Task: estimate the PBEsol result for MoWO5 (I4mm, no. 107).
Answer: N(E) within ~0.2 eV of E_F 0.394 states/eV per atom

Task: estimate the PBE result for SnGePb6 (P-42m, no. 111) (-0.75% isotropic strain within the (001) plane).
Answer: N(E) within ~0.2 eV of E_F 0.279 states/eV per atom, E(ε) − E(0) 0.389 meV atom⁻¹ and average in-plane stress (σ_xx + σ_yy)/2 (tensile > 0) -0.231 GPa

Task: estimate the PBEsol result for Ni3Si (Pm-3m) (on the lattice of Ni3Ge) (remark: doubtful).
Answer: N(E) within ~0.2 eV of E_F 0.487 states/eV per atom

Q: What does PBE give for α-Ti (P63/mmc) (+2.25% uniaxial strain along [0001], other dimensions held)?
A: The N(E) within ~0.2 eV of E_F is 1.139 states/eV per atom, the mean Fermi velocity ⟨v_F⟩ is 2.610 10⁵ m/s, the E(ε) − E(0) is 5.038 meV atom⁻¹ and the σ_uniaxial (tensile > 0) is 4.150 GPa.

Task: estimate the r2SCAN result for ZrZn3 (Pm-3m, no. 221).
Answer: N(E) within ~0.2 eV of E_F 0.615 states/eV per atom, mean Fermi velocity ⟨v_F⟩ 4.635 10⁵ m/s, VRH shear modulus G 49.05 GPa, Hill-averaged Young's modulus 127.5 GPa, elastic tensor component C11 138.5 GPa and elastic tensor component C12 89.99 GPa

Q: What does LDA give for V3Mn3Sn2 (Amm2, no. 38) (-0.8% isotropic strain within the (001) plane) (remark: doubtful)?
A: The N(E) within ~0.2 eV of E_F is 0.930 states/eV per atom, the DOS spin polarization near E_F is 19.86 % and the maximum local spin moment is 1.722 Bohr magnetons.

Q: What does LDA give for V2MnFe (P4/mmm, no. 123)?
A: The N(E) within ~0.2 eV of E_F is 1.058 states/eV per atom, the mean Fermi velocity ⟨v_F⟩ is 2.338 10⁵ m/s, the DOS spin polarization near E_F is 30.63 % and the maximum local spin moment is 0.437 Bohr magnetons.

Task: estimate the LDA result for MoNbS4 (P-6m2, no. 187).
Answer: N(E) within ~0.2 eV of E_F 0.430 states/eV per atom

Q: What does PBEsol give for hexagonal nickel selenide (+1% isotropic strain within the (0001) plane)?
A: The N(E) within ~0.2 eV of E_F is 0.662 states/eV per atom, the E(ε) − E(0) is 1.934 meV atom⁻¹ and the average in-plane stress (σ_xx + σ_yy)/2 (tensile > 0) is 2.111 GPa.

Q: What does PBEsol give for Hf2S3Te (P3m1)?
A: The N(E) within ~0.2 eV of E_F is 0.221 states/eV per atom.

Q: What does RPBE+D3 give for Hg2AsBr (P3m1, no. 156) (keeping the Cd2AsBr lattice)?
A: The N(E) within ~0.2 eV of E_F is 0.141 states/eV per atom.

Task: estimate the rSCAN result for HfRuN2 (P4/mmm, no. 123).
Answer: N(E) within ~0.2 eV of E_F 0.489 states/eV per atom, mean Fermi velocity ⟨v_F⟩ 3.764 10⁵ m/s, DOS spin polarization near E_F -49.57 % and maximum local spin moment 0.429 Bohr magnetons

Q: What does LDA give for In2AlAsSb2 (P3m1, no. 156)?
A: The N(E) within ~0.2 eV of E_F is 0.037 states/eV per atom.

Q: What does r2SCAN give for triiron tetraselenide (C2/m, no. 12)?
A: The N(E) within ~0.2 eV of E_F is 0.543 states/eV per atom, the DOS spin polarization near E_F is -26.70 % and the maximum local spin moment is 1.872 Bohr magnetons.
Experimentally, it has an ordered moment of 2.89 μB (monoclinic Cr3S4 type, powder, for Fe, 4.2 K, neutron diffraction).

Q: What does PBE give for t-platinum dibismuthide (-1.5% isotropic strain within the (0001) plane)?
A: The N(E) within ~0.2 eV of E_F is 0.347 states/eV per atom.

Task: estimate the r2SCAN result for AuCuZn2 (Fm-3m, no. 225) (keeping the AuAgZn2 lattice).
Answer: N(E) within ~0.2 eV of E_F 0.244 states/eV per atom, mean Fermi velocity ⟨v_F⟩ 14.00 10⁵ m/s, elastic tensor component C11 79.25 GPa, elastic tensor component C12 81.70 GPa and elastic tensor component C44 42.56 GPa

Q: What does PBEsol give for IrNi3Si2 (P-3m1, no. 164)?
A: The N(E) within ~0.2 eV of E_F is 0.408 states/eV per atom.

Task: estimate the WC result for CuMnP (P-62m, no. 189).
Answer: N(E) within ~0.2 eV of E_F 0.690 states/eV per atom, DOS spin polarization near E_F -35.59 % and maximum local spin moment 1.637 Bohr magnetons

Task: estimate the vdW-DF-cx result for SnCu (R-3m, no. 166).
Answer: N(E) within ~0.2 eV of E_F 0.361 states/eV per atom and mean Fermi velocity ⟨v_F⟩ 12.24 10⁵ m/s

Task: estimate the LDA+SOC result for InLiO (P4/mmm, no. 123) (-1.5% isotropic strain within the (001) plane).
Answer: N(E) within ~0.2 eV of E_F 0.155 states/eV per atom and mean Fermi velocity ⟨v_F⟩ 7.547 10⁵ m/s

Task: estimate the WC result for bismuth ferrite (R3c, no. 161) (+0.5% isotropic strain within the (0001) plane) (remark: not the ground state).
Answer: N(E) within ~0.2 eV of E_F 0.608 states/eV per atom, DOS spin polarization near E_F -63.90 % and maximum local spin moment 2.763 Bohr magnetons
In experiments on unstrained BiFeO3 (R3c), the ordered moment is 3.8 μB (for Fe, approximate).

Q: What does PBEsol give for FeCoNi (P3m1) (+1.5% biaxial strain in the (0001) plane)?
A: The N(E) within ~0.2 eV of E_F is 1.242 states/eV per atom, the mean Fermi velocity ⟨v_F⟩ is 2.369 10⁵ m/s, the DOS spin polarization near E_F is -74.69 % and the maximum local spin moment is 2.585 Bohr magnetons.

Task: estimate the LDA result for PbCdS2 (P-6m2, no. 187) (remark: doubtful).
Answer: N(E) within ~0.2 eV of E_F 0.217 states/eV per atom

Q: What does PBE give for beta-diniobium nitride?
A: The N(E) within ~0.2 eV of E_F is 0.406 states/eV per atom.